DFT results

According to DFT (PBEsol), alpha-ThSi2(110) (7.2 Å slab) has a density of states within about 0.2 eV of the Fermi level of 0.528 states/eV per atom.

According to DFT (PBE), δ-HfN has a volume of 11.8 Å³/atom. Experimentally, HfN (Fm-3m) has a volume of 11.53 Å³/atom (diffraction).

According to DFT-LDA, a (010)-oriented surface of scotlandite (PbSO3) (5.4 Å slab) (remark: doubtful: it includes the strain energy of another functional's geometry) has a surface energy of 0.57 J/m2.

At the DFT (PBE) level, LuReNiAl (space group F-43m) shows a density of states within about 0.2 eV of the Fermi level of 0.827 states/eV per atom and a mean Fermi velocity of 3.914 10⁵ m/s.

According to DFT (PBE), Hg4CdS5(100) (space group No. 119) (6.4 Å slab) has a mean distance to the nearest neighbour of 2.527 Å, a distance between the film's outermost nuclei of 4.548 Å and a shortest distance between two atoms of 2.488 Å.

According to r2SCAN meta-GGA, V2N3(10-10) (space group No. 164) (9.6 Å slab) has a density of states within about 0.2 eV of the Fermi level of 0.365 states/eV per atom.

At the DFT-LDA level, Cu4Ni (space group No. 12) shows a formation energy of 0.00 eV/atom.

According to PET-MAD-S 1.6 (machine-learned potential), gamma-SnF2(001) (8.2 Å slab) has a surface energy of 0.09 J/m2.

At the PBE+D3(BJ) level, Ca2N (space group No. 166) shows a density of states within about 0.2 eV of the Fermi level of 0.307 states/eV per atom and a mean Fermi velocity of 4.535 10⁵ m/s.

According to r2SCAN+D4, Zn3Mg2Te5(010) (space group No. 160) (8.7 Å slab) has an ionization energy of 5.76 eV.

At the DFT (PBEsol) level, NiCoHfSi2 (space group No. 119) shows a density of states within about 0.4 eV of the Fermi level of 0.645 states/eV per atom, a spin polarisation near the Fermi level of 0.61 % and a largest spin moment on one atom of 0.259 μB.

At the DFT (PBE) level, Ga2Zn2Ba(100) (space group No. 129) (9.0 Å slab) shows a work function of 3.39 eV.

According to MACE-MPA-0 (machine-learned potential), a neutral N monovacancy (VN) (site 2 of 3) in Al2B3N5 (space group No. 5) (relative to the pure elements, supercell of 30 atoms) has a formation energy of 4.93 eV.

According to DFT (PBE), B2 MoW(110) (13.5 Å slab) has a surface energy of 3.04 J/m2.

According to PBE+D3(BJ), Cd3HgTe4 (space group R3m) has a calculated gap between filled and empty levels of 0.057 eV.

According to DFT (PBEsol), N-site O (ON) (site 2 of 4) in GaIn3N4 (space group No. 156) (1 in every 16 substituted) has a lattice constant a of 3.447 Å, a lattice constant c of 11.26 Å, a mean distance from the doped site to its 4 nearest neighbours of 2.191 Å and a change in volume per atom of 0.676 %.

According to DFT-LDA, an ultrathin sheet of Ga2SeS (space group No. 156) (3-layer slab) has a cleavage energy of 0.14 J/m2.

According to DFT-LDA, Ti3ScN4 (space group No. 65) (remark: doubtful: it includes the strain energy of another functional's geometry) has a formation energy of -2.19 eV/atom.

According to PBE+D3(BJ), Sn3Hf2S7Se3 (space group No. 156) has a formation energy of -0.92 eV/atom.

At the DFT (PBE) level, B1 BiY(001) (12.7 Å slab) shows a surface energy of 0.47 J/m2.

At the r2SCAN meta-GGA level, WNbTaHf2C5 (space group No. 8) shows a density of 12.70 g/cm³, a mean distance to the nearest neighbour of 2.225 Å, a lattice constant a of 10.56 Å, a lattice constant b of 3.181 Å, a lattice constant c of 7.816 Å and a β of the conventional cell of 119.4 °.

According to DFT (PBE), the (010) surface of InSb (space group Pmmn) (9.0 Å film) has a mean distance to the nearest neighbour of 3.029 Å, a distance between the film's outermost nuclei of 6.039 Å and a shortest distance between two atoms of 2.991 Å.

At the DFT-LDA level, an ultrathin sheet of Sc4Se3Te3 (space group No. 10) (2-layer slab) shows an electron affinity of 5.23 eV.

According to r2SCAN meta-GGA, a neutral Nb-on-Mo antisite in NbVMo2S8 (space group P-6m2) (36-atom cell) has a density of states within about 0.4 eV of the Fermi level of 0.354 states/eV per atom, a spin polarisation near the Fermi level of -5.80 %, a net spin moment of the cell of 2.979 μB and a largest spin moment on one atom of 0.981 μB.